Simulation summary

Q: What does SevenNet-l3i5 (machine-learned potential) give for MnTe (P6_3/mmc) (remark: not the ground state)?
A: The V/N is 22.8 A^3/atom.
As measured, MnTe (Fm-3m) has a volume of 26.73 Å³/atom (diffraction).

Task: estimate the OFR2 result for SrCuGe3 (I4mm).
Answer: V/N 19.5 A^3/atom

Task: estimate the PBEsol result for Na2TiO3 (Imm2).
Answer: V/N 11.8 A^3/atom

Task: estimate the WC result for Li2SrI4 (C2/m).
Answer: V/N 37.8 A^3/atom

Q: What does MS0 give for Zr4RuCu (Cmmm)?
A: The V/N is 19.1 A^3/atom.

Task: estimate the OFR2 result for Nb6RuSn (Pm-3).
Answer: V/N 17.5 A^3/atom

Q: What does PET-MAD-S 1.6 (machine-learned potential) give for In2Al2AsBi3 (R3m)?
A: The V/N is 32.7 A^3/atom.

Task: estimate the PET-OMat-S (machine-learned potential) result for Na2ZnSnS4 (I-42m).
Answer: V/N 25.6 A^3/atom